* InSbSSe$_{2}$, isolated sheet: HSE12 theoretical maximum gap around the Fermi energy 1.564 eV, theoretical highest occupied to lowest unoccupied eigenvalue gap 1.564 eV
* orthorhombic InGa$_{5}$Al$_{2}$N$_{8}$ (space group C222), neutral nitrogen on the gallium site ($\mathrm{N_{Ga}}$) (site 2 of 3), 32 atoms per supercell: DD-r2SCANH theoretical maximum gap around the Fermi energy 1.883 eV, theoretical highest occupied to lowest unoccupied eigenvalue gap 1.883 eV
* β-As2Te3 (space group R-3m), Bi substituting for As, 1 in 14: r2SCAN+D4 theoretical maximum gap around the Fermi energy 0.408 eV, theoretical highest occupied to lowest unoccupied eigenvalue gap 0.408 eV; vs measured: undoped As2Te3 (alpha, monoclinic, C2/m): band gap = 0.46 eV
* IrTe6Br3 (space group R-3c): LAK theoretical maximum gap around the Fermi energy 1.341 eV, theoretical highest occupied to lowest unoccupied eigenvalue gap 1.341 eV